Calculated properties

With MACE-MPA-0 (machine-learned potential), we obtain for MnPb4 in Fmmm (remark: not the ground state) an E_form of 0.24 eV per atom.

Calculations on Ni3Ba2Sb2O2 in I4/mmm, #139 with WC yield a mean density of states in a window of roughly ±0.2 eV centred on EF of 0.645 states/eV per atom and a spin polarization P close to the Fermi level of -17.54 %.

With DFT-r2SCAN, we obtain for Li4BaSe3 in Cmcm, #63 (remark: doubtful) an electron effective mass m* of 0.63 mₑ.

Calculations on AuRbF6 in R-3m, #166 with DFT-PBEsol yield a compression modulus of 16 GPa.

Calculations on NaCsO2 in C2/c, #15 with sX-LDA yield a calculated direct band gap of 3.294 eV.

With DFT-r2SCAN, we obtain for V6CrGe in Pm-3 (at 3 GPa) a cell length a of 4.685 Å, a crystal density of 6.948 g/cm³, a mean NN distance of 2.356 Å, a d_min(Cr–first shell) of 2.603 Å, a longest Cr bond length in the first coordination shell of 2.603 Å and a ΔV/V of -1.404 %.

With DFT-PBEsol, we obtain for SnInMgSb in P4mm, #99 (under uniaxial strain of +1.5% in the [001] direction) an energy difference ΔE with respect to the unstrained lattice of 0.331 meV per atom and an axial stress under uniaxial loading (tensile positive) of 0.469 GPa.

With PET-MAD-S 1.6+D3(BJ) (machine-learned potential), we obtain for C6H22Br4N2Sn in P-1, #2 (at 3 GPa) (remark: without LO-TO splitting) a highest-frequency Γ mode without LO–TO splitting of 3248 cm-1.

Calculations on Mn2Ba3O7 in Imm2, #44 with DFT-r2SCAN yield a crystal density of 6.380 g/cm³, a mean NN distance of 2.086 Å, a cell length a of 3.891 Å, a b of 20.95 Å, a c-axis length of 4.049 Å and a Mn-site bond length averaged over the 6 nearest neighbours of 1.969 Å.

With r2SCAN0, we obtain for PbPtTi in F-43m, #216 a calculated direct band gap of 2.901 eV.

As measured, SiC (alpha, wurtzite, P63mc) has an electron mass of 0.6 m_e (300 K). Calculations on 21R-SiC in R3m with DFT-r2SCAN yield an electron effective mass m* of 0.49 mₑ.

With DFT-PBEsol, we obtain for NiCoFe2 in I4/mmm, #139 a mean density of states in a window of roughly ±0.2 eV centred on EF of 1.161 states/eV per atom, a mean magnitude of the group velocity on the Fermi surface of 2.663 10⁵ m/s, a spin polarization P close to the Fermi level of -29.11 %, a highest spin moment of any atom of 2.491 Bohr magnetons, a magnetocrystalline anisotropy energy (positive for an easy axis) of 0.053 meV per atom and a volumetric magnetocrystalline anisotropy Kmc (positive for easy axis, negative for easy plane) of 0.793 MJ/m³.

With DFT-HSE06, we obtain for a sheet of SnMoS4 a VBM depth below vacuum of 6.00 eV.

With DFT-PBEsol, we obtain for Co5Zr in F-43m, #216 a compression modulus of 207 GPa.

In the lab, TaCaN2 (R-3m) shows a formation enthalpy of -643.7 kJ/mol (powder, high-temperature oxide melt drop solution calorimetry). Calculations on TaCaN2 in I41/amd, #141 with PET-OMAD-S (machine-learned potential) yield an E_form of -1.26 eV per atom.

Calculations on In4HgSb4S in R3m, #160 with DFT-r2SCAN yield an E_form of -0.24 eV per atom.

Calculations on WNb2S3Se3 in P3m1 with r2SCAN+D3(BJ) yield a crystal density of 6.468 g/cm³, a mean NN distance of 2.495 Å, a cell length a of 3.381 Å, a c-axis length of 18.22 Å and a W-site bond length averaged over the 6 nearest neighbours of 2.492 Å.

With TM, we obtain for γ-TeO2 (strained +2.25% in shear between [010] and [100]) an electron effective mass m* of 0.73 mₑ.

Calculations on L10 FePt in P4/mmm (+1.5% shear strain between [110] and [001]) with DFT-r2SCAN yield a mean NN distance of 2.665 Å, a d_min(Fe–first shell) of 2.665 Å and a longest Fe bond length in the first coordination shell of 2.729 Å.

Calculations on Ga5RuU in P4/mmm, #123 with PBEsol+SOC (remark: not the ground state) yield a net magnetic moment μ of 0.14 μB/atom.

With MACE-MPA-0 (machine-learned potential), we obtain for Ga6InP7 in R3m, #160 a softest optical mode frequency at q = 0 (negative if unstable) of 39.36 cm-1.

Calculations on AlRhMo2 in P4/mmm, #123 with DFT-PBEsol yield a calculated band gap Eg of 0.00 eV.

Calculations on Ir3RuO8 in Immm, #71 with DFT-PBEsol yield a mean density of states in a window of roughly ±0.4 eV centred on EF of 0.471 states/eV per atom.

Calculations on Ti3Zr3C2N4 in Pmm2, #25 with SCAN yield a mean density of states in a window of roughly ±0.4 eV centred on EF of 0.328 states/eV per atom.